First-principles data

According to PBEsol, Ag2PbGeCl6 in R3 (remark: without LO-TO splitting) has an ω_max(Γ) of 242 cm⁻¹.

At the vdW-DF3-opt2 level, Sc3ZrCu2 in P4/mmm shows a ΔH_f of -0.21 eV/atom.

According to r2SCAN+rVV10, 3R-MoTe2 in R3m, No. 160 (remark: doubtful) has a lattice contribution to the c-axis thermal conductivity at 300 K of 2.192 W m-1 K-1. Measurements on MoTe2 (P63/mmc) find a thermal conductivity of 2.5 W/(m K) (single crystal, along c, 300 K, TDTR).

At the r2SCAN+D3(BJ) level, C6N6O3 in P63/m (remark: doubtful) shows an average volume per atom of 12.9 Å³ per atom.

According to evGW0@r2SCAN, tetragonal NaHS in I4/m, No. 87 (+1.2% isotropic strain within the (001) plane) has a theoretical E_g (direct) of 5.391 eV.

According to SCAN, delafossite CuScO2 in R-3m, No. 166 has a theoretical energy gap of 2.50 eV. When it is measured, the optical gap is 3.88 eV (3-layer polytype, powder, UV-vis absorption spectra).

At the rVV10 level, As4O7 in P-1 shows a ΔH_f of -1.19 eV/atom.

According to HSE06, orthorhombic ZnGeN2 in Pna2_1, No. 33 (+2.25% isotropic strain within the (001) plane) has a theoretical E_g (direct) of 3.066 eV. Measurements on unstrained ZnGeN2 (orthorhombic, Pna21) find a band gap of 3.3 eV (direct).